Simulation summary

At the DFT-r2SCAN level, tetragonal WRu2Ni in I4/mmm shows a unit-cell edge length a of 3.862 angstrom, a cell length c of 7.195 angstrom, a calculated density of 13.76 g/cm3 and an average nearest-neighbor distance ⟨dNN⟩ of 2.639 angstrom.
At the DFT-r2SCAN level, ZnN6 in C2 (+2% uniaxial strain along [100]) shows a unit-cell edge length a of 11.19 angstrom, a b of 5.565 angstrom, a calculated density of 2.507 g/cm3, an average nearest-neighbor distance ⟨dNN⟩ of 1.279 angstrom, a longest N–neighbour distance in the first coordination sphere of 1.222 angstrom and an average Poisson strain of -0.794 %.
As measured, Ti2AlN (P63/mmc) has a = 2.991, c = 13.619 Å (H phase) and a density of 4.3 g/cm³. At the DFT-r2SCAN level, Ti2AlN MAX phase shows a unit-cell edge length a of 2.978 angstrom, a cell length c of 13.61 angstrom, a calculated density of 4.345 g/cm3 and an average nearest-neighbor distance ⟨dNN⟩ of 2.263 angstrom.
At the DFT-r2SCAN level, BaCaMgTe3 in Cmcm (-1.5% biaxial strain in the (100) plane) shows a unit-cell edge length a of 4.666 angstrom, a b of 15.10 angstrom, a cell length c of 11.67 angstrom, a calculated density of 4.723 g/cm3, an average nearest-neighbor distance ⟨dNN⟩ of 2.958 angstrom and a shortest Ba nearest-neighbour distance of 3.535 angstrom.
According to DFT-r2SCAN, trigonal LaTiTaO6 in P-31c has a unit-cell edge length a of 5.216 angstrom, a cell length c of 10.33 angstrom, a calculated density of 6.325 g/cm3 and an average nearest-neighbor distance ⟨dNN⟩ of 2.019 angstrom.
In the lab, SrPtGe3 (I4mm) at ambient pressure shows a = 4.486, c = 10.136 Å (X-ray powder diffraction). At the DFT-r2SCAN level, tetragonal SrPtGe3 in I4mm (pressure: 5 GPa) shows a unit-cell edge length a of 4.431 angstrom, a cell length c of 9.982 angstrom, a calculated density of 8.484 g/cm3 and an average nearest-neighbor distance ⟨dNN⟩ of 2.623 angstrom.
According to r²SCAN+rVV10, monoclinic GeClBr in C2/m has a unit-cell edge length a of 12.18 angstrom, a b of 3.904 angstrom, a cell length c of 7.424 angstrom, a calculated density of 3.595 g/cm3, an average nearest-neighbor distance ⟨dNN⟩ of 2.461 angstrom and a ∠(a, c) of the conventional cell of 100.2 degrees.
According to DFT-r2SCAN, monoclinic RbNaMgO2 in C2/c (pressure: 10 GPa) has a unit-cell edge length a of 6.429 angstrom, a b of 9.664 angstrom, a cell length c of 5.298 angstrom, a calculated density of 3.937 g/cm3, an average nearest-neighbor distance ⟨dNN⟩ of 2.147 angstrom and a shortest Mg nearest-neighbour distance of 1.920 angstrom.
At the DFT-r2SCAN level, orthorhombic Sc3SeS2 in Immm shows a unit-cell edge length a of 3.742 angstrom, a b of 5.289 angstrom, a cell length c of 11.26 angstrom, a calculated density of 4.144 g/cm3 and an average nearest-neighbor distance ⟨dNN⟩ of 2.590 angstrom.
At the DFT-r2SCAN level, trigonal ordered Ga0.75Al0.25P0.5Sb0.5 in P3m1 (-1% [11-20] uniaxial strain) shows a unit-cell edge length a of 4.090 angstrom, a cell length c of 13.57 angstrom, a calculated density of 4.606 g/cm3, an average nearest-neighbor distance ⟨dNN⟩ of 2.444 angstrom, a shortest Sb nearest-neighbour distance of 2.567 angstrom and a longest Sb–neighbour distance in the first coordination sphere of 2.652 angstrom.
At the DFT-r2SCAN level, orthorhombic RuWO5 in Amm2 shows a unit-cell edge length a of 3.728 angstrom, a b of 3.914 angstrom, a cell length c of 12.32 angstrom, a calculated density of 6.739 g/cm3 and an average nearest-neighbor distance ⟨dNN⟩ of 1.876 angstrom.
Measurements on unstrained MoS2 (3R, R3m) find a = 3.17, c = 18.38 Å and a density of 5.0098 g/cm³ (single crystal). At the rev-vdW-DF2 level, rhombohedral MoS2 (-1.5% [11-20] uniaxial strain) shows a unit-cell edge length a of 3.168 angstrom, a cell length c of 18.51 angstrom, a calculated density of 5.004 g/cm3, an average nearest-neighbor distance ⟨dNN⟩ of 2.402 angstrom, a shortest Mo nearest-neighbour distance of 2.402 angstrom and a longest Mo–neighbour distance in the first coordination sphere of 2.415 angstrom.
According to DFT-r2SCAN, tetragonal ordered Mg2.5Cd0.5Zn2Sn in I4/mmm (biaxial ε∥ = +1.6%, (001) plane) has a unit-cell edge length a of 4.496 angstrom, a cell length c of 23.54 angstrom, a calculated density of 5.114 g/cm3, an average nearest-neighbor distance ⟨dNN⟩ of 2.903 angstrom, a shortest Mg nearest-neighbour distance of 2.836 angstrom and a longest Mg–neighbour distance in the first coordination sphere of 3.255 angstrom.
At the DFT-r2SCAN level, tetragonal HfTaV2Ge2 in P4mm shows a unit-cell edge length a of 3.628 angstrom, a cell length c of 7.167 angstrom, a calculated density of 10.68 g/cm3, an average nearest-neighbor distance ⟨dNN⟩ of 2.606 angstrom and an average distance between Hf and its 5 nearest neighbours of 2.696 angstrom.
According to DFT-r2SCAN, monoclinic ordered Hg0.5Zn0.5Se0.75Te0.25 in Cm (biaxial ε∥ = -1.2%, (001) plane) has a unit-cell edge length a of 14.00 angstrom, a b of 4.213 angstrom, a cell length c of 7.455 angstrom, a calculated density of 6.860 g/cm3, an average nearest-neighbor distance ⟨dNN⟩ of 2.518 angstrom and a shortest Se nearest-neighbour distance of 2.425 angstrom.
At the DFT-r2SCAN level, tetragonal LaRu2GeP in I4mm (biaxial ε∥ = +2%, (001) plane) shows a unit-cell edge length a of 4.261 angstrom, a cell length c of 10.07 angstrom, a calculated density of 8.079 g/cm3, an average nearest-neighbor distance ⟨dNN⟩ of 2.553 angstrom, a shortest Ge nearest-neighbour distance of 2.472 angstrom and a longest Ge–neighbour distance in the first coordination sphere of 2.775 angstrom.